BaZn2(PO4)2 (P21/c): theory against experiment

### Volume
| source | value | notes |
|---|---|---|
| HSE06 | 14.95 Å³/atom | calculated |
| r²SCAN | 14.76 Å³/atom | calculated |
| lab | 14.78 Å³/atom | diffraction |